DFT results

| compound | symmetry | system | measured | method | remark | cell volume per atom [Å3/atom] |
|---|---|---|---|---|---|---|
| Ga₂AsBr | R3m, no. 160 | +1% biaxial strain in the (0001) plane | - | rev-vdW-DF2 | - | 28.6 |
| BaCaRu₂O₆ | Imm2, no. 44 | - | - | GGA-PBE | - | 12.6 |
| L12 NbRu₃ | Pm3̄m, no. 221 | -1.6% biaxial strain in the (001) plane | - | r2SCAN meta-GGA | - | 14.3 |
| coesite (SiO2) | C2/c | - | volume 11.38 Å³/atom (diffraction) | PET-OMat-S (machine-learned potential) | - | 11.9 |
| GeSi₄C₄Sn | P3m1, no. 156 | at 6 GPa | - | rev-vdW-DF2 | - | 12.7 |
| In₂AlP₃ | P3m1, no. 156 | +1% biaxial strain in the (11-20) plane | - | GGA-PBE | - | 24.8 |
| CaSnO₃ | R3m, no. 160 | at 4 GPa | CaSnO3 (Pm-3m) at ambient pressure: volume 10.97 Å³/atom (diffraction) | GGA-PBEsol | - | 13.0 |
| H2CdO2 | P-3m1 | -0.5% biaxial strain in the (0001) plane | unstrained H2CdO2 (Cm): volume 9.85 Å³/atom (diffraction) | MACE-MPA-0+D3(BJ) (machine-learned potential) | - | 10.0 |
| In3Ga4As7 | R3m | - | - | GGA-PBE | - | 26.3 |
| HfSnS₄ | C2/m, no. 12 | -3.6% uniaxial strain along [001] | - | PBE+D3(BJ) | - | 21.9 |
| In2Ga8As5Sb5 | Cm | -1% biaxial strain in the (001) plane | - | PET-OMat-S (machine-learned potential) | - | 27.7 |
| Heusler MnPd₂Ge | - | -1.5% biaxial strain in the (001) plane | - | GGA-PBEsol | - | 14.3 |
| Al₈P₇As | Cm, no. 8 | - | - | PET-OMAD-S (machine-learned potential) | - | 21.3 |
| CuHgZnO3 | Cm | at 8 GPa | - | GGA-PBEsol | - | 10.8 |
| cubic perovskite LaAlO₃ | - | +1.5% uniaxial strain along [110] | unstrained LaAlO3 (Pm-3m): volume 11.08 Å³/atom (diffraction) | CHGNet 0.3.0+D3(BJ) (machine-learned potential) | - | 10.9 |
| Ga₃N₂P | P3m1, no. 156 | -2% biaxial strain in the (0001) plane | - | GGA-PBEsol | - | 13.5 |
| SnGeO4 | Cmmm | - | - | revPBE | - | 11.6 |
| Fe₂CoPt₃Ni₂ | Pmm2, no. 25 | - | - | EAM (force field) | - | 12.2 |
| Cd₂HgS₂Se | P3m1, no. 156 | - | - | GGA-PBEsol | - | 26.2 |
| Hf2GeSiO8 | I-4 | at 12 GPa | - | GGA-PBEsol | - | 9.5 |
| ZnTe | P6₃mc, no. 186 | -0.5% uniaxial strain along [0001] | unstrained ZnTe (F-43m): volume 28.22 Å³/atom (diffraction) | DFT-LDA | - | 27.9 |
| InAlN₂ | R3m, no. 160 | at 3 GPa | - | GGA-PBEsol | - | 12.7 |
| AlB2-type VB₂ | - | - | volume 7.82 Å³/atom (diffraction) | vdW-DF-cx | - | 7.7 |
| orthorhombic CaTiO₃ | Pnma, no. 62 | - | volume 11.17 Å³/atom (298 K, diffraction) | SevenNet-l3i5 (machine-learned potential) | - | 11.5 |
| GeSi₄C₅ | R3m, no. 160 | at 1.5 GPa | - | GFN1-xTB (tight binding) | doubtful: it relaxed to a cell whose proportions differ from the given one's by over 8% | 11.7 |
| Zn₂GaAl₃O₈ | Cm, no. 8 | - | - | MACE-MPA-0 (machine-learned potential) | - | 10.4 |
| InAl₂P₃ | Pmm2, no. 25 | -3.6% biaxial strain in the (010) plane | - | MS2 | - | 21.0 |
| CoNiAl2 | P4/mmm | - | - | MEAM (force field) | doubtful: it relaxed to a cell whose proportions differ from the given one's by over 8% | 11.8 |
| PbZnSSe | R3m | - | - | DFT-LDA | - | 26.5 |
| zinc-blende CdSe | F-43m | -1.5% biaxial strain in the (111) plane | unstrained CdSe (P63mc): volume 28.05 Å³/atom (diffraction) | PET-OMat-S (machine-learned potential) | - | 29.4 |
| B1 CsI | - | - | CsI (Pm-3m): volume 47.62 Å³/atom (diffraction) | PET-OMAD-S (machine-learned potential) | - | 55.5 |
| CdSbSnI | Pmmn, no. 59 | at 1.5 GPa | - | PBE+D3(BJ) | - | 28.8 |